First-principles data

Formula & Symmetry & System & Method & Remark & Result & experiment \\
\hline
CaF2-type platinum dialuminide & - & (110) slab, film 8.4 angstroms in thickness & PBE & - & surface energy σ 1.31 J/m² & - \\
titanium oxybromide (TiOBr) & Pmmn & - & r2SCAN+rVV10 & - & mean atomic volume 17.9 Å³/atom & volume = 18.77 Å³/atom (diffraction) \\
scheelite-type bismuth arsenate & - & (001) slab, film 8.7 angstroms in thickness & PBEsol & - & surface energy σ 0.55 J/m² & - \\
GaAlSb2 & Cm & (010) surface, 5.5 Å film & PBEsol & - & density of states within about 0.2 eV of the Fermi energy 0.271 states/eV per atom & - \\
Pt3SSe5 & P31m & 2D form, 1 layer thick & PET-OMat-S+D3(BJ) (machine-learned potential) & - & E_f -0.24 eV/atom & - \\
Sn2GeN4 & P21/m & - & PBE & doubtful & directional harmonic mean hole mass ⟨1/m_h*⟩⁻¹ 5.310 mₑ & - \\
B2 CoAl & Pm-3m & (110) surface, 8.0 Å film & MEAM (force field) & - & surface energy σ 1.79 J/m² & - \\
sodium tin sulfide NaSnS2 & R-3m & (11-20) slab, film 5.8 angstroms in thickness & PBE & doubtful: it includes the strain energy of another functional's geometry & surface energy σ 0.36 J/m² & - \\